Q: What does r2SCAN+rVV10 give for N_O (site 1 of 2) in Na3Ca2TaO6 (#70) (1 of 12 replaced)?
A: The calculated widest DOS gap near the Fermi level E_F is 2.586 eV and the calculated HOMO-LUMO energy gap ΔE_HL is 1.271 eV.

Q: What does HSE give for MgBeSi2P4 (I-4)?
A: The calculated widest DOS gap near the Fermi level E_F is 1.994 eV and the calculated HOMO-LUMO energy gap ΔE_HL is 1.994 eV.

Experiment gives BaTiO3 (P4mm) a band gap of 3.3 eV (n-type).
Task: estimate the HSE result for orthorhombic BaTiO3.
Answer: calculated widest DOS gap near the Fermi level E_F 3.905 eV and calculated HOMO-LUMO energy gap ΔE_HL 3.905 eV

Task: estimate the HSE result for In16P2CAs13 (#38).
Answer: calculated widest DOS gap near the Fermi level E_F 0.443 eV and calculated HOMO-LUMO energy gap ΔE_HL 0.000 eV

Task: estimate the r2SCAN0 result for Ta_Nb in La2NbO5 (#87) (1 of 4 replaced).
Answer: calculated widest DOS gap near the Fermi level E_F 3.610 eV and calculated HOMO-LUMO energy gap ΔE_HL 3.610 eV

Task: estimate the HSE result for Ca2SeTe (#123).
Answer: calculated widest DOS gap near the Fermi level E_F 2.607 eV and calculated HOMO-LUMO energy gap ΔE_HL 2.607 eV

Q: What does r2SCAN+rVV10 give for neutral Cu_At in Sr2CuO2At (#166) (42 atoms/cell)?
A: The calculated widest DOS gap near the Fermi level E_F is 2.397 eV and the calculated HOMO-LUMO energy gap ΔE_HL is 2.397 eV.

Task: estimate the HSE result for P_S (site 2 of 3) in K3HWOS4 (#31) (1 of 16 replaced).
Answer: calculated widest DOS gap near the Fermi level E_F 1.557 eV, calculated HOMO-LUMO energy gap ΔE_HL 1.557 eV and M_tot per cell 1 μB

Task: estimate the M11 result for Pb7SnSe3Te5 (#1).
Answer: calculated widest DOS gap near the Fermi level E_F 4.351 eV and calculated HOMO-LUMO energy gap ΔE_HL 4.351 eV

In experiments on CsPb2Cl5 (I4/mcm), the optical gap is 4.27 eV (from a direct Tauc plot, at an unstated temperature, by optical absorption, on a thin single-crystal plate).
Q: What does DD-r2SCANH give for neutral V_Cl (4-fold site) in CsPb2Cl5 (#71) (32 atoms/cell)?
A: The calculated widest DOS gap near the Fermi level E_F is 2.712 eV, the calculated HOMO-LUMO energy gap ΔE_HL is 2.082 eV, the M_tot per cell is 1 μB and the largest on-site spin moment is 0.163 μB.

Q: What does HSE give for stannite Cu2HgGeTe4 (#121)?
A: The calculated widest DOS gap near the Fermi level E_F is 0.487 eV and the calculated HOMO-LUMO energy gap ΔE_HL is 0.487 eV.

Q: What does HSE give for Sb substituting for P (site 6 of 6) in In7P6As (Cm) (16.7% Sb)?
A: The calculated widest DOS gap near the Fermi level E_F is 0.648 eV and the calculated HOMO-LUMO energy gap ΔE_HL is 0.648 eV.